{"compound": "TaIrSi", "space_group": "F-43m", "method": "r2SCAN", "heat of formation [eV/atom]": -0.8}
{"compound": "monoclinic O₂Sr", "space_group": "C2/c, no. 15", "method": "PBEsol", "mean atomic volume [A^3/atom]": 15, "experiment": "O2Sr (I4/mmm): volume = 13.76 Å³/atom (diffraction)"}